Calculated properties

* MnCo₂Pb in Fm3̄m: SevenNet-0 (machine-learned potential) volume 14 Å³/atom
* scheelite-type yttrium vanadate, (100) plane strained biaxially by -2.4%: DFT (r2SCAN) volume 12 Å³/atom; vs measured: unstrained YVO4 (I41/amd): volume = 13.28 Å³/atom (diffraction)
* LuGaB2O6 in R-3: DFT (r2SCAN) volume 10 Å³/atom
* Fe2Ni9As in P4/mmm, at 2.5 GPa: DFT (PBEsol) volume 11 Å³/atom